First-principles data

SrSiN<sub>2</sub> (C2/c)
functional: DFT-HSE06
calculated E<sub>gap</sub>: 3.62 eV
observed: SrSiN2 (P21/c): band gap = 4.2 eV (powder, diffuse reflectance)

NaNdS<sub>2</sub> (R-3m)
functional: r2SCAN+rVV10
average volume per atom: 24.1 A^3/atom